First-principles data

Formula  Symmetry  System  Theory  Remark  Result  experiment
CGe13Si2  P3m1  biaxially strained by +2% in the (0001) plane, cell otherwise fixed  DFT (PBEsol)  -  density of states within about 0.4 eV of the Fermi energy 0.094 states/eV per atom; E(ε) − E(0) 9.560 meV/atom; mean in-plane stress σ_∥ (positive = tensile) 3.553 GPa  -
Co2Ir  I4/mcm  -  MS-PBEl  -  magnetic moment per atom 1.37 μ_B/atom  -
AgPdSc2  Fm-3m  -  HSEsol  -  calculated electronic band gap 0.00 eV  -
ScNb4Fe5  P4/mmm  -1.2% uniaxial strain along [100]  SevenNet-l3i5 (machine-learned potential)  -  volume per atom 14.6 Å³ per atom  -
CuO2Sr  Cmcm  -  DFT (r2SCAN)  -  a 3.599 Å; b 16.20 Å; lattice constant c 3.930 Å; calculated density 5.309 g/cm³; average nearest-neighbor distance ⟨d_NN⟩ 2.043 Å; shortest Cu–X distance (X in the first shell) 1.893 Å  a = 3.574, b = 16.332, c = 3.911 Å (orthorhombic, zigzag Cu-O chains, powder X-ray diffraction, on the paper's own axes), density = 5.32 g/cm³ (single crystal, X-ray density)
Ti2U  Fd-3m  -  DFT (r2SCAN)  -  density of states within about 0.2 eV of the Fermi energy 1.878 states/eV per atom; Voigt–Reuss–Hill shear modulus 31.09 GPa; modulus of elasticity (Hill average) 84.73 GPa; C11 176.9 GPa; C12 65.74 GPa; C44 20.63 GPa  -
Sn2Ge3Se3Te2  R-3m  -  PET-MAD-S 1.6 (machine-learned potential)  without LO-TO splitting  ω_max(Γ) 182 cm⁻¹  -
Sr3MnFeO7  Cmcm  -  DFT (r2SCAN)  not the ground state  formation enthalpy -2.56 eV/atom  -